Calculated properties

Crystal & Space group & System & Functional & Remark & Average volume per atom [A^3/atom] & expt. \\
\hline
Cd5S2SeTe2 & R3m & -1.5% uniaxial strain along [0001] & DFT-LDA & - & 28.0 & - \\
ZnSiN$_2$ & P3m1 & pressure: 6 GPa & AM05 & - & 10.1 & - \\
ordered Cd$_{0.5}$Zn$_{0.5}$O & R3m & pressure: 8 GPa & DFT-LDA & - & 12.8 & - \\
HfZr$_2$TiO$_8$ & P2/m & - & DFT (PBEsol) & - & 10.4 & - \\
orthorhombic LaInO$_3$ & Pnma & under uniaxial strain of -1.5% in the [010] direction & MACE-MPA-0 (machine-learned potential) & - & 14.3 & unstrained LaInO3 (Pnma): volume 13.97 Å³/atom (295 K, diffraction) \\
InGa$_2$Sb$_3$ & I$\bar{4}$m2 & - & PET-OMat-S (machine-learned potential) & - & 32.1 & - \\
CoPb$_2$TeO$_6$ & Fm$\bar{3}$m & - & PET-OMat-S (machine-learned potential) & not the ground state & 13.3 & volume 12.82 Å³/atom (diffraction) \\
Mg$_2$ZrTiO$_6$ & I4/m & - & PBE+U & - & 11.7 & - \\
Co$_2$NiSi$_6$ & Immm & - & GFN1-xTB (tight binding) & - & 14.0 & - \\
PdLi2I6 & I4/mmm, No. 139 & - & DFT (PBE) & - & 36.3 & - \\
skutterudite LaRu$_4$P$_{12}$ & - & - & DFT (PBE) & - & 15.7 & - \\
Ba2SrHfTi2O9 & Cmmm & +1% biaxial strain in the (001) plane & MACE-MPA-0 (machine-learned potential) & - & 13.6 & - \\